Simulation summary

crystal  space group  case  functional  remark  cell volume per atom [Å³ per atom]  measured
In4S4TeSe  Cm  -  r2SCAN+D3(BJ)  -  24.6  -
CdSn2O3  #11  -  r2SCAN+rVV10  doubtful: two programs disagree under rev-vdW-DF2  17.2  -
ordered Sn0.375Si0.625  #25  -  PET-OMAD-S (machine-learned potential)  -  24.9  -
Ti5Si  #65  -  DFT-r2SCAN  -  16.1  -
MgGeO3  Pbca  -2.25% biaxial strain in the (001) plane  DFT-HSE06  -  11.0  unstrained MgGeO3 (C2/c): volume 10.88 Å³/atom (293 K, diffraction)
Br  #12  -  HSE06+D3(BJ)  -  33.8  Br (Cmce): volume 31.89 Å³/atom (5 K, diffraction)
Sr2Zn4Ga3Sn  P-4m2  at 2 GPa  DFT-PBEsol  -  20.0  -
C2HCl5  #62  ε_[001] = +1.6%, uniaxial  r2SCAN+D4  -  21.5  -
Hf5MoRu4  P4/mmm  -  HISS  -  17.0  -
CdHfO3  R32  R3 order with 12% unlike pairs  DFT-r2SCAN  -  13.7  -
Co2Ru10Mo3Ta  #139  at 10 GPa  N12  -  13.2  -
PdCuSn4  P4/mmm  +0.75% uniaxial strain along [001]  r2SCAN+SOC  -  22.4  -
Al4CuLaGe2  #166  -  DFT-r2SCAN  -  19.8  -
W  #223  ε_[110] = -1.5%, uniaxial  spline MEAM (force field)  -  15.9  unstrained W (Pm-3n): volume 16.42 Å³/atom (diffraction)
GaAlSb2  R3m  -  revTPSS  -  29.1  -
B2 RuTa  -  -  DFT (LDA)  -  15.2  volume 16.19 Å³/atom (diffraction)
Sc2O2Se  #71  -  DFT-r2SCAN  -  16.7  -
Heusler AlCo2Nb  #225  ε_[001] = -0.5%, uniaxial  DFT-r2SCAN  -  13.1  -
Zn8Ag  I4/mmm  -  PET-OMAD-S (machine-learned potential)  -  14.3  -
Al3B4N6As  #160  (0001) biaxial strain, ε = +1.6%  PET-MAD-S 1.6 (machine-learned potential)  -  9.2  -
GaScLa2O6  #12  -  DFT-r2SCAN  -  12.5  -
InPd6Y2  #164  -  DFT-HSE06  -  18.9  -
CdSn2Pb3Te6  #12  at 1 GPa  DFT-HSE06  -  31.9  -
CsAgAu2Se2  C2/m  C2/m order with 33% unlike pairs  DFT-HSE06  -  35.0  -
MnTbSb2  #129  -  DFT-PBEsol  -  22.3  -
WTeO6  P4/mmm  -  DFT-PBEsol  -  13.7  -
Zn3Pb3S2Se4  #164  -  DFT-r2SCAN  -  22.9  -
Hf3Ba4O10  #139  -  MACE-MPA-0 (machine-learned potential)  -  15.8  -
AlY3Te6  #148  at 2 GPa  DFT-HSE06  -  30.8  -
Al6N3P2As  #25  at 8 GPa  DFT-r2SCAN  -  11.7  -
HfZrTiS3Se3  Cm  -  PET-OMAD-S+D3(BJ) (machine-learned potential)  -  20.3  -
Ni3CoSi8  #65  -  GFN1-xTB (tight binding)  -  14.5  -